When Cu3Au4In (I4/mmm) is calculated with r2SCAN, the V/N is 16 A^3/atom.

When Y4CSb2 (#139) is calculated with r2SCAN+rVV10, the V/N is 25 A^3/atom.

When La3Co4Sn4 (I-43m) is calculated with r2SCAN, the V/N is 22 A^3/atom.

We ran r2SCAN+rVV10 on bismuth zinc titanate (#99) and found that its V/N is 13 A^3/atom.

When chromic phosphate (#2) is calculated with r2SCAN+U, the V/N is 12 A^3/atom. As measured, CrPO4 (Imma) has a volume of 11.74 Å³/atom (diffraction).

We ran r2SCAN on MgGa2 (#194) and found that its V/N is 18 A^3/atom. When it is measured, the volume is 19.01 Å³/atom (diffraction).

We ran r2SCAN on Ni3Ir2Pt2 (#12) and found that its V/N is 13 A^3/atom.

When bismuth antimonate (#14) is calculated with r2SCAN, the V/N is 14 A^3/atom. In the lab, BiSbO4 (C2/c) shows a volume of 12.86 Å³/atom (293 K, diffraction).

We ran r2SCAN on YMg8Cu4 (#139) and found that its V/N is 18 A^3/atom.

When AuInGa2 (R3m) is calculated with r2SCAN, the V/N is 21 A^3/atom.

We ran r2SCAN on ordered Ba1.5Sr3.5Ga2 (#12) and found that its V/N is 41 A^3/atom.

When Y2Pd3GaSi4 (#115) is calculated with r2SCAN, the V/N is 17 A^3/atom.